DFT results

PdNi₂ (P3̄m1, no. 164), -1% [0001] uniaxial strain by DFT-PBEsol -> lattice constant a 2.607 Å, lattice constant c 6.105 Å, density 10.34 g/cm³, mean distance to the nearest neighbour 2.468 Å, shortest distance from Pd to its first shell of neighbours 2.596 Å, longest distance from Pd to its first shell of neighbours 2.607 Å
zeta′-Au₅Sn by DFT-PBEsol -> lattice constant a 5.080 Å, lattice constant c 14.40 Å, density 17.09 g/cm³, mean distance to the nearest neighbour 2.896 Å; vs measured: a = 5.092, c = 14.333 Å (diffraction), density = 17.08 g/cm³ (ζ', hcp)
HfTi3NbN5 (R3m), +1% biaxial strain in the (0001) plane by DFT-PBE -> lattice constant a 3.105 Å, lattice constant c 37.37 Å, density 7.745 g/cm³, mean distance to the nearest neighbour 2.166 Å, shortest distance from Hf to its first shell of neighbours 2.218 Å, longest distance from Hf to its first shell of neighbours 2.224 Å
ErCoAl (Amm2) by DFT-PBE -> lattice constant a 8.384 Å, lattice constant b 5.355 Å, lattice constant c 9.156 Å
HfMoWTiO₈ (Pmmm, no. 47) by DFT-PBE -> lattice constant a 3.011 Å, lattice constant b 6.749 Å, lattice constant c 6.916 Å, density 7.491 g/cm³, mean distance to the nearest neighbour 2.018 Å, shortest distance from Mo to its first shell of neighbours 2.054 Å
10H-ZnS, -1% [11̄00] uniaxial strain by DFT-PBEsol -> lattice constant a 3.761 Å, lattice constant c 31.00 Å, density 4.231 g/cm³, mean distance to the nearest neighbour 2.313 Å, shortest distance from S to its first shell of neighbours 2.313 Å, longest distance from S to its first shell of neighbours 2.321 Å; vs measured: unstrained ZnS (wurtzite 10H, P63mc): a = 3.824, c = 31.2 Å; unstrained ZnS (wurtzite 2H, P63mc): density = 4.089 g/cm³ (X-ray density)
W₃MoSe₄Te₄ (Pmm2, no. 25), -3% [001] uniaxial strain by PBE+D3(BJ) -> lattice constant a 3.406 Å, lattice constant b 13.46 Å, lattice constant c 5.679 Å, density 9.401 g/cm³, mean distance to the nearest neighbour 2.578 Å, shortest distance from W to its first shell of neighbours 2.514 Å
SnMgTe₂ (P6̄m2, no. 187), 2 GPa by rev-vdW-DF2 -> lattice constant a 4.422 Å, lattice constant c 17.21 Å, density 4.538 g/cm³, mean distance to the nearest neighbour 2.793 Å, shortest distance from Mg to its first shell of neighbours 2.667 Å, longest distance from Mg to its first shell of neighbours 2.861 Å
perovskite RbMnF3 (Pm-3m) by DFT-PBEsol -> lattice constant a 4.224 Å, density 4.349 g/cm³, mean distance to the nearest neighbour 2.287 Å, shortest distance from Mn to its first shell of neighbours 2.112 Å, longest distance from Mn to its first shell of neighbours 2.112 Å; vs measured: a = 4.25 Å, density = 4.298 g/cm³ (single crystal, 298 K, X-ray lattice constant)
RhCo (R3̄m, no. 166) by DFT-PBEsol -> lattice constant a 2.605 Å, lattice constant c 12.49 Å, density 10.99 g/cm³, mean distance to the nearest neighbour 2.567 Å
SnGeSeTe (R3m, no. 160), ε_biax = -3% in the (0001) plane by DFT-PBEsol -> lattice constant a 4.052 Å, lattice constant c 21.57 Å, density 6.463 g/cm³, mean distance to the nearest neighbour 2.811 Å, shortest distance from Ge to its first shell of neighbours 2.808 Å, longest distance from Ge to its first shell of neighbours 2.957 Å
ordered AlP₀.₅Sb₀.₅ (P4̄m2, no. 115) by DFT-PBEsol -> lattice constant a 4.107 Å, lattice constant c 5.824 Å, density 3.494 g/cm³, mean distance to the nearest neighbour 2.473 Å, shortest distance from P to its first shell of neighbours 2.425 Å, longest distance from P to its first shell of neighbours 2.425 Å
ordered Sn₀.₅Si₀.₁₂₅Ge₀.₃₇₅ (P3m1, no. 156), ε_biax = -1.5% in the (0001) plane by DFT-PBEsol -> lattice constant a 4.221 Å, lattice constant c 14.28 Å, density 5.430 g/cm³, mean distance to the nearest neighbour 2.556 Å, shortest distance from Ge to its first shell of neighbours 2.460 Å, longest distance from Ge to its first shell of neighbours 2.648 Å
AgCu₂Sb (F4̄3m, no. 216), 4 GPa by DFT (r2SCAN) -> lattice constant a 6.350 Å, density 9.255 g/cm³, mean distance to the nearest neighbour 2.750 Å, shortest distance from Ag to its first shell of neighbours 2.750 Å, longest distance from Ag to its first shell of neighbours 2.750 Å, change in volume -3.611 %
Mg₂Sc₂AlGaO₈ (Pm, no. 6), +0.8% [100] uniaxial strain by DFT (LDA) -> lattice constant a 5.659 Å, lattice constant b 3.231 Å, lattice constant c 8.431 Å, density 4.016 g/cm³, mean distance to the nearest neighbour 1.927 Å, shortest distance from Ga to its first shell of neighbours 1.893 Å
MgLu2O4 (I4/mmm), at 3 GPa by DFT (LDA) -> lattice constant a 3.645 Å, lattice constant c 11.24 Å, density 9.742 g/cm³, mean distance to the nearest neighbour 1.955 Å, shortest distance from O to its first shell of neighbours 1.822 Å, longest distance from O to its first shell of neighbours 2.059 Å
ordered AlP₀.₈As₀.₂ (I4̄, no. 82), +1.2% [001] uniaxial strain by DFT (r2SCAN) -> lattice constant a 8.683 Å, lattice constant c 5.575 Å, density 2.637 g/cm³, mean distance to the nearest neighbour 2.381 Å, shortest distance from Al to its first shell of neighbours 2.373 Å, longest distance from Al to its first shell of neighbours 2.446 Å
AgCuAl₆ (P6̄m2, no. 187), 2.5 GPa by DFT-PBEsol -> lattice constant a 4.373 Å, lattice constant c 7.842 Å, density 4.263 g/cm³, mean distance to the nearest neighbour 2.528 Å, mean distance from the Ag site to its 5 nearest neighbours 2.562 Å
ZnSn2GeO4 (Cm), -1.2% biaxial strain in the (100) plane by DFT-PBE -> lattice constant a 5.500 Å, lattice constant b 5.393 Å, lattice constant c 9.314 Å, density 5.459 g/cm³, mean distance to the nearest neighbour 2.051 Å, shortest distance from Zn to its first shell of neighbours 2.058 Å
ordered PbS₀.₈Se₀.₂ (C2/m, no. 12), ε_biax = +1.5% in the (001) plane by DFT (r2SCAN) -> lattice constant a 14.31 Å, lattice constant b 4.317 Å, lattice constant c 10.31 Å, density 7.445 g/cm³, mean distance to the nearest neighbour 2.993 Å, shortest distance from S to its first shell of neighbours 2.976 Å
In₂GaN₃ (P3m1, no. 156) by DFT-PBEsol -> lattice constant a 3.416 Å, lattice constant c 16.74 Å, density 6.702 g/cm³, mean distance to the nearest neighbour 2.045 Å
ordered PbTe₀.₅S₀.₅ (R3̄m, no. 166), ε_biax = +1.5% in the (0001) plane by DFT-PBE -> lattice constant a 4.505 Å, lattice constant c 21.42 Å, density 7.596 g/cm³, mean distance to the nearest neighbour 3.106 Å, shortest distance from S to its first shell of neighbours 3.054 Å, longest distance from S to its first shell of neighbours 3.054 Å
Hf2CN (R-3m), -0.75% uniaxial strain along [0001] by DFT-PBEsol -> lattice constant a 3.228 Å, lattice constant c 31.24 Å, density 13.53 g/cm³, mean distance to the nearest neighbour 2.252 Å, shortest distance from N to its first shell of neighbours 2.245 Å, longest distance from N to its first shell of neighbours 2.307 Å
CuO (P4₂/mmc, no. 131), +2% [110] uniaxial strain by DFT-PBE -> lattice constant a 2.954 Å, lattice constant c 5.145 Å, density 5.889 g/cm³, mean distance to the nearest neighbour 1.959 Å, shortest distance from O to its first shell of neighbours 1.959 Å, longest distance from O to its first shell of neighbours 1.959 Å; vs measured: unstrained CuO (tenorite, C2/c): density = 6.509 g/cm³ (X-ray)
Mg₂AuAg (Fm3̄m, no. 225), ε_biax = -3% in the (111) plane by DFT (LDA) -> lattice constant a 6.357 Å, density 9.154 g/cm³, mean distance to the nearest neighbour 2.720 Å, shortest distance from Mg to its first shell of neighbours 2.720 Å, longest distance from Mg to its first shell of neighbours 2.849 Å, strain normal to the (111) plane 2.115 %
TiSnSi₂O₈ (P3, no. 143), 4 GPa by DFT (r2SCAN) -> lattice constant a 5.024 Å, lattice constant c 9.417 Å, density 2.830 g/cm³, mean distance to the nearest neighbour 1.690 Å, mean distance from the Ti site to its 4 nearest neighbours 1.796 Å
BaTi₂FeF₁₁ (I4/m, no. 87) by PBE+U -> lattice constant a 8.095 Å, lattice constant c 11.37 Å
HfSnO₄ (Cmmm, no. 65) by DFT-PBEsol -> lattice constant a 6.774 Å, lattice constant b 6.825 Å, lattice constant c 3.195 Å, density 8.122 g/cm³, mean distance to the nearest neighbour 2.073 Å, shortest distance from Sn to its first shell of neighbours 2.073 Å
ScBi2GaO6 (R-3), -2% biaxial strain in the (0001) plane by DFT-PBEsol -> lattice constant a 5.560 Å, lattice constant c 13.72 Å, density 8.526 g/cm³, mean distance to the nearest neighbour 2.061 Å, shortest distance from O to its first shell of neighbours 1.972 Å, longest distance from O to its first shell of neighbours 2.072 Å
SrSnF₄ (R3̄m, no. 166) by DFT-PBEsol -> lattice constant a 4.094 Å, lattice constant c 19.92 Å, density 4.864 g/cm³, mean distance to the nearest neighbour 2.496 Å
WNbAl10 (P312), -2% uniaxial strain along [0001] by DFT-PBEsol -> lattice constant a 4.944 Å, lattice constant c 8.754 Å, density 4.897 g/cm³, mean distance to the nearest neighbour 2.727 Å, shortest distance from W to its first shell of neighbours 2.714 Å, longest distance from W to its first shell of neighbours 2.855 Å
ordered Ga₂Se₀.₅S₂.₅, 2D sheet by DFT-PBE -> lattice constant a 3.570 Å